DFT results

ZnCd2Al2Te6 (zinc cadmium aluminum telluride) [P1] / r2SCAN meta-GGA (remark: without LO-TO splitting) / highest phonon wavenumber at q = 0 (without LO–TO splitting) 309 cm^-1
Nb4Mo3Ni [Pmmm] / DFT (PBEsol) (remark: without LO-TO splitting) / highest phonon wavenumber at q = 0 (without LO–TO splitting) 257 cm^-1
CdCuOS [P4/nmm], +0.75% biaxial strain in the (100) plane / r2SCAN meta-GGA (remark: without LO-TO splitting) / highest phonon wavenumber at q = 0 (without LO–TO splitting) 596 cm^-1
CsY2TlS4 (cesium yttrium thallium sulfide) [P-6m2], on the lattice of CsY2TlSe4 / r2SCAN meta-GGA (remark: without LO-TO splitting) / highest phonon wavenumber at q = 0 (without LO–TO splitting) 281 cm^-1
ZrPd3Au2 [Cmmm] / EAM (force field) (remark: without LO-TO splitting) / highest phonon wavenumber at q = 0 (without LO–TO splitting) 198 cm^-1
ZrRuCoSi2 (zirconium ruthenium cobalt silicide) [I-4m2] / DFT (PBEsol) (remark: without LO-TO splitting) / highest phonon wavenumber at q = 0 (without LO–TO splitting) 509 cm^-1
Cs2ThBr2I4 [C2/m] / r2SCAN meta-GGA (remark: without LO-TO splitting) / highest phonon wavenumber at q = 0 (without LO–TO splitting) 188 cm^-1
Al4NP2Sb [P-4m2], +1.6% biaxial strain in the (110) plane / r2SCAN meta-GGA (remark: without LO-TO splitting) / highest phonon wavenumber at q = 0 (without LO–TO splitting) 496 cm^-1
Cd3ZnSe3Te [Cm], +1.5% uniaxial strain along [100], other dimensions held / r2SCAN meta-GGA (remark: without LO-TO splitting) / highest phonon wavenumber at q = 0 (without LO–TO splitting) 186 cm^-1
ordered GaP0.2As0.8 [I-4m2], +1.6% biaxial strain in the (001) plane / GFN1-xTB (tight binding) (remark: without LO-TO splitting) / highest phonon wavenumber at q = 0 (without LO–TO splitting) 304 cm^-1
MgZnSi [F-43m] / r2SCAN meta-GGA (remark: without LO-TO splitting) / highest phonon wavenumber at q = 0 (without LO–TO splitting) 253 cm^-1
In4Se3S [R3m], at 0.5 GPa / rVV10 (remark: without LO-TO splitting) / highest phonon wavenumber at q = 0 (without LO–TO splitting) 249 cm^-1
Hf6PtAl2 [P-62m], -1% biaxial strain in the (11-20) plane / DFT (PBEsol) (remark: without LO-TO splitting) / highest phonon wavenumber at q = 0 (without LO–TO splitting) 322 cm^-1
w-BN / HISS (remark: without LO-TO splitting) / highest phonon wavenumber at q = 0 (without LO–TO splitting) 1188 cm^-1; vs lab value: BN (hexagonal, AA' stacking, P63/mmc): highest zone-centre phonon 1366 cm⁻¹ (Raman spectroscopy)
Cs2Au2HfSe3S [P1], on the lattice of Cs2Ag2HfSe3S / r2SCAN meta-GGA (remark: without LO-TO splitting) / highest phonon wavenumber at q = 0 (without LO–TO splitting) 340 cm^-1
Al3Ca3CoCu2Sr3 [Cm] / r2SCAN meta-GGA (remark: without LO-TO splitting) / highest phonon wavenumber at q = 0 (without LO–TO splitting) 299 cm^-1
CSi [Imm2], -1.6% biaxial strain in the (100) plane / DFT (PBEsol) (remark: without LO-TO splitting) / highest phonon wavenumber at q = 0 (without LO–TO splitting) 966 cm^-1; vs lab value: unstrained CSi (3C (zinc blende), F-43m): highest zone-centre phonon 797.5 cm⁻¹ (292 K, FTIR reflectance)
HfCuPtPd [Pmmm] / DFT (PBEsol) (remark: without LO-TO splitting) / highest phonon wavenumber at q = 0 (without LO–TO splitting) 193 cm^-1
CN3TaTi3 [P4/mmm] / HSE06 hybrid DFT (remark: without LO-TO splitting) / highest phonon wavenumber at q = 0 (without LO–TO splitting) 703 cm^-1
AuCl2Cs4H [P2/m], +0.5% uniaxial strain along [010] / HSE06 hybrid DFT (remark: without LO-TO splitting) / highest phonon wavenumber at q = 0 (without LO–TO splitting) 393 cm^-1
TiNiIn5 [P4/mmm] / r2SCAN meta-GGA (remark: without LO-TO splitting) / highest phonon wavenumber at q = 0 (without LO–TO splitting) 196 cm^-1
NbRh3Ga2 [P4/mmm] / r2SCAN meta-GGA (remark: without LO-TO splitting) / highest phonon wavenumber at q = 0 (without LO–TO splitting) 243 cm^-1
InSe (indium selenide) [C2/m], -1.5% biaxial strain in the (100) plane / r2SCAN+D3(BJ) (remark: doubtful: it relaxed to a cell whose proportions differ from the given one's by over 8%; without LO-TO splitting) / highest phonon wavenumber at q = 0 (without LO–TO splitting) 222 cm^-1; vs lab value: unstrained InSe (gamma (layered), R3m): highest zone-centre phonon 227 cm⁻¹ (Raman)
HfTiZnIn [P4mm], +2.4% biaxial strain in the (001) plane, other dimensions held / r2SCAN meta-GGA (remark: doubtful: differences from other cells or methods may come from unequal k-meshes, smearings or other settings; without LO-TO splitting) / highest phonon wavenumber at q = 0 (without LO–TO splitting) 205 cm^-1
AlBiClS4Sb [Cm] / HSE06+D3(BJ) (remark: without LO-TO splitting) / highest phonon wavenumber at q = 0 (without LO–TO splitting) 370 cm^-1
ordered InP0.8Sb0.2 [Cm], +1% uniaxial strain along [100] / DFT (PBEsol) (remark: without LO-TO splitting) / highest phonon wavenumber at q = 0 (without LO–TO splitting) 322 cm^-1
rhombohedral S2W, +3% biaxial strain in the (0001) plane / rev-vdW-DF2 (remark: without LO-TO splitting) / highest phonon wavenumber at q = 0 (without LO–TO splitting) 409 cm^-1; vs lab value: unstrained S2W (P63/mmc): highest zone-centre phonon 438.3 cm⁻¹ (powder, 300 K, infrared reflectance)
SrGa4O7 (strontium gallium oxide) [C2/c], -0.8% uniaxial strain along [001] / HSE06 hybrid DFT (remark: without LO-TO splitting) / highest phonon wavenumber at q = 0 (without LO–TO splitting) 834 cm^-1
RbGeH3 [R3m] / PET-OMAD-S (machine-learned potential) (remark: without LO-TO splitting) / highest phonon wavenumber at q = 0 (without LO–TO splitting) 1670 cm^-1
Rb3Ag2AuCl6 [C2/m], on the lattice of K3Ag2AuCl6 / DFT (PBEsol) (remark: without LO-TO splitting) / highest phonon wavenumber at q = 0 (without LO–TO splitting) 363 cm^-1
Cs2YbCl4 (cesium ytterbium chloride) [I4/mmm], at 1.5 GPa / HSE06 hybrid DFT (remark: without LO-TO splitting) / highest phonon wavenumber at q = 0 (without LO–TO splitting) 264 cm^-1
CaCsSCl [R3m] / r2SCAN+rVV10 (remark: without LO-TO splitting) / highest phonon wavenumber at q = 0 (without LO–TO splitting) 264 cm^-1